A sheet of WTe2 (+3% uniaxial strain along a shortest lattice vector) was studied in Stillinger-Weber (force field), where its E_strained − E_unstrained equals 8.320 meV per atom and its uniaxial membrane stress (negative in compression) equals 2.374 N/m. tetragonal TlInTe2 in I4/mcm was studied in DFT (PBEsol), where its atomic volume equals 31.5 A^3/atom. As measured, TlInTe2 (I4/mcm) has a volume of 32.38 Å³/atom (diffraction). Within PBE+D3(BJ), MgB2Br8 in P-3m1, no. 164 (at 2 GPa) is found to have a D_calc of 4.188 g/cc, a mean NN distance of 2.066 Å, a min. Br–1NN distance of 1.941 Å, a distance from bromine to the furthest atom in its first coordination sphere of 2.052 Å and a relative volume variation of -18.39 %. CrSi in P63/mmc, no. 194 was studied in DFT (PBE), where its atomic volume equals 17.4 A^3/atom. In experiments on CrSi (P213), the volume is 12.33 Å³/atom (diffraction). Within HSEsol, a freestanding sheet of Hf4SnPtS12 is found to have an ionization energy of 6.92 eV. Pb4NF4Cl in Cm was studied in r2SCAN+rVV10+SOC (remark: doubtful: it includes the strain energy of another functional's geometry), where its ΔE_f equals -1.45 eV atom⁻¹. LiNiO2 in Imma, no. 74 was studied in PET-OMat-S (machine-learned potential), where its relative energy vs. R-3m ordering equals 15.18 meV per atom. In2Ga2AlP5 in C2 (C2 order) was studied in MS2 (remark: doubtful: it includes the strain energy of another functional's geometry), where its ΔE_f equals -0.39 eV atom⁻¹. Within DFT (PBEsol), ordered Mg0.25Zn0.75O in P3m1, no. 156 (-1.2% biaxial strain in the (0001) plane) is found to have a strain perpendicular to the (0001) plane of 1.241 %. Within PET-OMAD-S (machine-learned potential), rock-salt LaN is found to have a longitudinal acoustic velocity (polycrystalline average) of 5.932 km s⁻¹, a transverse sound velocity v_t of the polycrystalline aggregate of 2.744 km s⁻¹ and a Debye temperature derived from elastic moduli of 348.2 K. In experiments on it, the Debye temperature is 300 K (calorimetric). Within MACE-MPA-0 (machine-learned potential), Ag2S in Cmcm, no. 63 (-0.5% biaxial strain in the (001) plane) (remark: doubtful: it relaxed to a cell whose proportions differ from the given one's by over 8%) is found to have a lowest zone-center optical phonon frequency (negative if imaginary) of 42.80 cm^-1. Ti4In2CO in P-3m1, no. 164 (-1.5% biaxial strain in the (0001) plane) was studied in DFT-LDA, where its calculated band gap equals 0.00 eV.